DFT results

TiVO4 (Pc, #7) by PBEsol -> shortest distance from Ti to its first shell of neighbours 1.857 Å, longest distance from Ti to its first shell of neighbours 2.108 Å
rock-salt AlSb (Fm-3m) by PBEsol -> volume 23.0 Å³/atom [measured: AlSb (F-43m): volume 28.86 Å³/atom (diffraction)]
TaSnS3Se (P3m1) by PBE+D3(BJ) -> density of states within about 0.2 eV of the Fermi level 0.351 states/eV per atom
Mg3Cd3S5Se (P3m1, #156), on the lattice of Mg3Zn3S5Se by r²SCAN -> electron effective mass 0.24 m_e
SrLa3As3S (P-6m2, #187) by PBEsol -> hole mass (harmonic mean over directions) 0.336 m_e
CaMn2SbBi (P3m1, #156), +0.8% uniaxial strain along [11-20] by PBEsol (remark: doubtful) -> density of states within about 0.2 eV of the Fermi level 0.316 states/eV per atom
B2 AuZn by PBEsol -> lattice constant a 3.130 Å, density 14.21 g/cm³, mean distance to the nearest neighbour 2.710 Å [measured: a = 3.152 Å (CsCl type (B2))]
Pb2TiSnO6 (P4/mmm, #123) by PBE (remark: without LO-TO splitting) -> highest zone-center phonon 740 cm-1
NaLiAg2In4S8 (C2), +4.5% biaxial strain in the (001) plane by PBEsol+D3(BJ) -> calculated smallest direct gap 0.877 eV
TiTaC2 (R-3m, #166), +1% biaxial strain in the (0001) plane by SevenNet-0 (machine-learned potential) -> volume 10.8 Å³/atom
Pb2BiTaO6 (Pmm2, #25) by r²SCAN -> calculated band gap 1.61 eV
AuGaOS (P3m1) by PBEsol -> formation energy -0.39 eV/atom
MgY2S4 (P-6m2, #187) by PBE -> elastic Debye temperature 190.1 K
YNbO4 (yttrium niobate) (P-4m2, #115) by r²SCAN (remark: doubtful) -> electron effective mass 0.69 m_e
Ba3Hf2SnO9 (P-3m1, #164) by r²SCAN -> calculated smallest direct gap 5.098 eV
PbSi4C5 (R3m, #160), -1.2% biaxial strain in the (0001) plane by r²SCAN -> hole mass (harmonic mean over directions) 0.590 m_e